DFT results

hybrid DFT (HSE06) predicts that SrBr2·2H2O (space group C2/c) has a theoretical bandgap of 5.46 eV.

hybrid DFT (HSE06) predicts that ErP (space group Fm-3m) (remark: 4f levels left out) has a theoretical bandgap of 0.00 eV.

DFT (r2SCAN) predicts that MgPd3Au2 (space group Cmmm) has a theoretical bandgap of 0.00 eV.

hybrid DFT (HSE06) gives LaGaPo2 (space group R-3m) a theoretical bandgap of 0.72 eV.

hybrid DFT (HSE06) gives C2H4N5NaO6 (space group C2/c) a theoretical bandgap of 4.27 eV.

DFT (r2SCAN) gives ordered Mg0.625Zn0.375 (space group P63/mcm) a theoretical bandgap of 0.00 eV.

DFT (r2SCAN) predicts that TbPdZn (space group P-62m) (remark: 4f levels left out) has a theoretical bandgap of 0.00 eV.

hybrid DFT (HSE06) gives C4H14O8P2Zn (space group C2/c) a theoretical bandgap of 7.18 eV.

r2SCAN+rVV10 gives ThRhBi (space group F-43m) a theoretical bandgap of 0.76 eV.

DFT (r2SCAN) gives YSc2P3 (space group Immm) a theoretical bandgap of 0.00 eV.

hybrid DFT (HSE06) predicts that CaYAgSe3 (space group Cmcm) has a theoretical bandgap of 2.11 eV.

hybrid DFT (HSE06) predicts that CoFeP2O7 (space group P1) has a theoretical bandgap of 3.72 eV.

hybrid DFT (HSE06) predicts that C3H10CdNO7P (space group Cc) has a theoretical bandgap of 6.50 eV.

r2SCAN+U gives MnCrTiO6 (space group P42nm) a theoretical bandgap of 0.30 eV.

hybrid DFT (HSE06) predicts that Rb2KAg3As2 (space group R-3m) has a theoretical bandgap of 1.90 eV.

r2SCAN+rVV10 predicts that CsRb2H3 (space group P-3m1) has a theoretical bandgap of 2.86 eV.

hybrid DFT (HSE06) gives C11H12AgBrN2 (space group P-1) a theoretical bandgap of 3.87 eV.

hybrid DFT (HSE06) gives Pt2InSb (space group P-6m2) a theoretical bandgap of 0.00 eV.

hybrid DFT (HSE06) gives C8H17B10NO (space group P21) a theoretical bandgap of 5.37 eV.

hybrid DFT (HSE06) gives SrAu2SnGe (space group P4/nmm) a theoretical bandgap of 0.00 eV.

hybrid DFT (HSE06) gives MgHfIrAl (space group F-43m) a theoretical bandgap of 1.52 eV.

DFT (r2SCAN) gives SrNi2RuGa4 (space group R-3m) a theoretical bandgap of 0.00 eV.

DFT (r2SCAN) gives Ba2NiAsN (space group P4/mmm) a theoretical bandgap of 0.00 eV.

hybrid DFT (HSE06) gives Sn(BF4)F (space group Cc) a theoretical bandgap of 5.86 eV.

hybrid DFT (HSE06) predicts that Ba7P3N (space group Cmcm) has a theoretical bandgap of 0.00 eV.

r2SCAN+rVV10 gives K3Bi3SnS8 (space group R-3m) a theoretical bandgap of 1.39 eV.

hybrid DFT (HSE06) predicts that K3NaCr2Cl9 (space group P-3m1) has a theoretical bandgap of 0.51 eV.

hybrid DFT (HSE06) gives Ca4Al2(CO3)(OH)12·5H2O (space group P1) a theoretical bandgap of 6.50 eV.

DFT (r2SCAN) gives Ba2CoCuN (space group P4/mmm) a theoretical bandgap of 0.00 eV.

hybrid DFT (HSE06) gives BeTe (space group R-3m) a theoretical bandgap of 2.64 eV. As measured, BeTe (zincblende, F-43m) has a band gap of 2.7 eV.

hybrid DFT (HSE06) predicts that Ca3MoN4 (space group Pmn21) has a theoretical bandgap of 3.73 eV.

hybrid DFT (HSE06) gives Ra3SiO5 (space group I4/mcm) a theoretical bandgap of 4.59 eV.